Calculated properties

- tetragonal NaAg4Zn7In4Te16 [I-4, no. 82]: HSEsol theoretical bandgap energy 0.00 eV
- monoclinic CeCoAl [C2/m, no. 12]: r2SCAN meta-GGA theoretical bandgap energy 0.00 eV
- orthorhombic Ti2Sn3O10 [Cmm2, no. 35]: an optimally tuned hybrid with spin-orbit coupling theoretical bandgap energy 4.02 eV
- orthorhombic ScSeF [Cmcm, no. 63]: HSE06 hybrid DFT theoretical bandgap energy 2.38 eV
- SmSF [P4/nmm]: GW (G0W0@r²SCAN) (remark: 4f levels left out) theoretical bandgap energy 2.88 eV [experiment: band gap = 2.53 eV (optical absorption edge)]
- Sr8Cr7O28(SO4) [P1]: evGW0 theoretical bandgap energy 5.97 eV
- orthorhombic CsCdInTe3 [Cmcm, no. 63]: HSE06 hybrid DFT theoretical bandgap energy 0.80 eV [experiment: CsCdInTe3 (C2/c): band gap = 1.78 eV (direct)]
- orthorhombic AgCuSO4 [Fdd2, no. 43], no spin: HSE06 hybrid DFT theoretical bandgap energy 3.05 eV
- hexagonal InGaTeSe [P-6m2, no. 187]: HSE06 hybrid DFT theoretical bandgap energy 1.09 eV
- rhombohedral Y2FeAl3 [R-3m, no. 166]: r2SCAN meta-GGA theoretical bandgap energy 0.00 eV
- triclinic K24Ag7RhF48 [P-1, no. 2]: HSE06 hybrid DFT theoretical bandgap energy 0.61 eV
- monoclinic BiRuSe [P2_1/c, no. 14]: HSE06 hybrid DFT theoretical bandgap energy 0.95 eV
- monoclinic Cu24P7NSe16S16 [Cm, no. 8]: HSEsol theoretical bandgap energy 0.99 eV
- rhombohedral GaSiTe [R-3m, no. 166]: DD-r²SCANH with spin-orbit coupling theoretical bandgap energy 1.20 eV
- cubic Ti6HgBi [Pm-3, no. 200]: r2SCAN meta-GGA theoretical bandgap energy 0.00 eV
- orthorhombic HfV2O6 [Pbcn, no. 60]: r²SCANh theoretical bandgap energy 1.46 eV
- monoclinic HgWO4 [C2/c, no. 15]: HSE06 hybrid DFT theoretical bandgap energy 3.74 eV
- monoclinic CaGeSe2 [Pm, no. 6], start: r²SCAN: GW (G0W0@r²SCAN) theoretical bandgap energy 1.25 eV
- monoclinic ordered W0.125Mo0.875Se2 [Cm, no. 8]: HSE06 hybrid DFT theoretical bandgap energy 1.42 eV
- TcGaGe [I4/mmm]: HSE06 hybrid DFT theoretical bandgap energy 0.00 eV
- triclinic CsGeSe3 [P-1, no. 2]: G0W0 with spin-orbit coupling theoretical bandgap energy 2.96 eV
- orthorhombic SrBi2Nb2O9: HSE06 hybrid DFT theoretical bandgap energy 3.64 eV [experiment: band gap = 3.43 eV (orthorhombic)]
- Cd3ZnO4 [Pmn21]: DD-r²SCANH with spin-orbit coupling theoretical bandgap energy 1.34 eV [experiment: Cd3ZnO4 (alloy, Fm-3m): optical gap = 2.8 eV]
- orthorhombic Rb2LiAsO4 [Cmc2_1, no. 36]: HSE06 hybrid DFT theoretical bandgap energy 5.67 eV
- trigonal Y6MgSi2S14 [P3, no. 143]: HSE06 hybrid DFT theoretical bandgap energy 3.10 eV [experiment: Y6MgSi2S14 (hexagonal, P63): band gap = 2.26 eV]
- Cd8Se7S [F-43m]: HSE06 hybrid DFT theoretical bandgap energy 1.52 eV
- monoclinic Ho3ONSe2 [C2/m, no. 12]: r2SCAN meta-GGA (remark: 4f levels left out) theoretical bandgap energy 2.51 eV
- coldwellite (Pd3Ag2S): HSE06 hybrid DFT theoretical bandgap energy 0.00 eV [experiment: Pd3Ag2S (phase not stated): band gap = 0 eV (a metal, no gap)]
- cubic Cs2KSbBr6 [Fm-3m, no. 225]: HSE06 hybrid DFT theoretical bandgap energy 3.59 eV
- orthorhombic AgC6F5 [Cmcm, no. 63]: HSE06 hybrid DFT theoretical bandgap energy 3.99 eV
- AgCu15Al16Se24S8 [P1]: B3LYP theoretical bandgap energy 2.63 eV
- cubic BAs: HSEsol theoretical bandgap energy 1.75 eV [experiment: band gap = 1.82 eV (zincblende)]